Computed values

According to r2SCAN+rVV10, Ga2O3 [Cmc21] (remark: without LO-TO splitting) has a highest Γ-point phonon frequency of 880 1/cm. Experiment gives Ga2O3 (β, C2/m) a highest zone-centre phonon of 763 cm⁻¹ (298 K, Ag(10), highest Raman-active mode).
According to DFT (r2SCAN), IrSI [F-43m] (remark: without LO-TO splitting) has a highest Γ-point phonon frequency of 378 1/cm.
At the r2SCAN+rVV10 level, Hf(CN₂)₂ (hafnium carbodiimide) [Pnnm] (remark: without LO-TO splitting) shows a highest Γ-point phonon frequency of 2317 1/cm.
According to DFT (r2SCAN), AgCsCl₂ [R-3m] (remark: without LO-TO splitting) has a highest Γ-point phonon frequency of 181 1/cm.
At the r2SCAN+rVV10 level, AuKTe [Pmma] (remark: without LO-TO splitting) shows a highest Γ-point phonon frequency of 194 1/cm.
At the DFT (r2SCAN) level, CuAlCl₄ (cuprous aluminum tetrachloride) [I-4] (remark: without LO-TO splitting) shows a highest Γ-point phonon frequency of 476 1/cm.
At the r2SCAN+rVV10 level, TaTiO₄I [Pmm2] (remark: without LO-TO splitting) shows a highest Γ-point phonon frequency of 721 1/cm.
According to DFT (r2SCAN), BaSi₂O₅ (barium disilicate) [Pnma] (remark: without LO-TO splitting) has a highest Γ-point phonon frequency of 1174 1/cm.
At the DFT (r2SCAN) level, RbTaF₆ (rubidium hexafluorotantalate) [R-3] (remark: without LO-TO splitting) shows a highest Γ-point phonon frequency of 686 1/cm.
At the DFT (r2SCAN) level, Li₄Na₂Br₃Cl₃ [P4mm] (remark: without LO-TO splitting) shows a highest Γ-point phonon frequency of 348 1/cm.
At the r2SCAN+rVV10 level, Re₂TlCsO₈ [R-3] (remark: without LO-TO splitting) shows a highest Γ-point phonon frequency of 992 1/cm.
According to DFT (r2SCAN), InLuF₆ [R-3] (remark: without LO-TO splitting) has a highest Γ-point phonon frequency of 611 1/cm.
At the r2SCAN+rVV10 level, K2TeI4 [P4/mmm] (remark: without LO-TO splitting) shows a highest Γ-point phonon frequency of 150 1/cm.
According to hybrid DFT (HSE06), CsMgF3 [Pm-3m] (remark: without LO-TO splitting) has a highest Γ-point phonon frequency of 298 1/cm.
At the hybrid DFT (HSE06) level, Tl3YF6 [Fm-3m] (remark: without LO-TO splitting) shows a highest Γ-point phonon frequency of 492 1/cm.
At the DFT (r2SCAN) level, weberite-type TaHo₃O₇ (remark: without LO-TO splitting) shows a highest Γ-point phonon frequency of 898 1/cm.
At the DFT (r2SCAN) level, VBiBa₂O₆ [Cmc2₁] (remark: without LO-TO splitting) shows a highest Γ-point phonon frequency of 842 1/cm.
According to r2SCAN+rVV10, Pb₂Si₂PoO₈ [R-3m] (remark: without LO-TO splitting) has a highest Γ-point phonon frequency of 1041 1/cm.
At the DFT (r2SCAN) level, SrTiSiO5 [C2/c] (remark: without LO-TO splitting) shows a highest Γ-point phonon frequency of 986 1/cm.
At the r2SCAN+rVV10 level, Ag2PbSnTe3 [Pnma] (remark: without LO-TO splitting) shows a highest Γ-point phonon frequency of 175 1/cm.
According to DFT (r2SCAN), Cd(SCN)₂ (cadmium thiocyanate) [P2₁/c] (remark: without LO-TO splitting) has a highest Γ-point phonon frequency of 2115 1/cm.
According to r2SCAN+rVV10, Ag₂Te₃ [P2₁2₁2] (remark: without LO-TO splitting) has a highest Γ-point phonon frequency of 161 1/cm.
At the r2SCAN+rVV10 level, 2H-tungsten diselenide (remark: without LO-TO splitting) shows a highest Γ-point phonon frequency of 310 1/cm. Measurements on it find a highest zone-centre phonon of 310 cm⁻¹ (resonant Raman scattering).
At the DFT (r2SCAN) level, zircon-type lutetium phosphate (remark: without LO-TO splitting) shows a highest Γ-point phonon frequency of 1068 1/cm. In the lab, LuPO4 (I41/amd) shows a highest zone-centre phonon of 1069 cm⁻¹ (single crystal, polarized micro-Raman at room temperature).
According to r2SCAN+D4, ScOI [C2/m] (remark: without LO-TO splitting) has a highest Γ-point phonon frequency of 571 1/cm.
At the DFT (r2SCAN) level, CuScAsBr [P-3m1] (remark: without LO-TO splitting) shows a highest Γ-point phonon frequency of 288 1/cm.
According to r2SCAN+rVV10, SiB₂O₅ [C2] (remark: without LO-TO splitting) has a highest Γ-point phonon frequency of 1430 1/cm.
According to r2SCAN+rVV10, ScZnCsS₃ [Cmcm] (remark: without LO-TO splitting) has a highest Γ-point phonon frequency of 349 1/cm.
At the r2SCAN+rVV10 level, LiPaP2 [I41/amd] (remark: without LO-TO splitting) shows a highest Γ-point phonon frequency of 308 1/cm.
According to r2SCAN+rVV10, LiInTe2 [I222] (remark: without LO-TO splitting) has a highest Γ-point phonon frequency of 286 1/cm.
According to DFT (r2SCAN), CsBF₄ (cesium tetrafluoroborate) [I4₁/amd] (remark: without LO-TO splitting) has a highest Γ-point phonon frequency of 1083 1/cm.
According to DFT (r2SCAN), Ba₃Te₂O₉ [P6₃/mmc] (remark: without LO-TO splitting) has a highest Γ-point phonon frequency of 770 1/cm.